According to r2SCAN, a (101) slab of Au3Ca2Sr (#123) (13.8 Å thick layer) has an electronic DOS in a window of about ±0.2 eV centered on the Fermi energy of 0.645 states/eV per atom. According to r²SCAN+SOC, a (110) slab of Ba4InMg (#123) (9.0 Å thick layer) (remark: doubtful) has an electronic DOS in a window of about ±0.2 eV centered on the Fermi energy of 1.101 states/eV per atom. At the HSE06 level, ordered CaY2Al0.5Ga0.5O (#139) shows a bulk modulus of 78 GPa. According to r²SCAN+D3(BJ), Cl substituting for N in Hf2Zr2CN (Cmmm) (1 in 4) has a substitution energy E_sub of 2.9 eV. According to r2SCAN, a (10-10) slab of Ca3Ga3GePd2 (#189) (12.6 Å thick layer) has a work function φ of 2.8 eV. At the WC level, F substituting for O (6-fold site) in tetragonal SrTiO3 (I4/mcm) (16.7% F) shows a calculated widest DOS gap near the Fermi level E_F of 2.303 eV and a calculated energy gap between occupied and unoccupied states of 0.000 eV. In experiments on undoped SrTiO3 (perovskite, I4/mcm), the band gap is 3.26 eV (single crystal, 3 K, optical absorption). At the r2SCAN level, Co2Mo3NiSi3 (#156) shows a heat of formation of 0.1 eV per atom. According to LAK, LaNO2Sc2 (#164) has an electronic DOS in a window of about ±0.4 eV centered on the Fermi energy of 0.230 states/eV per atom.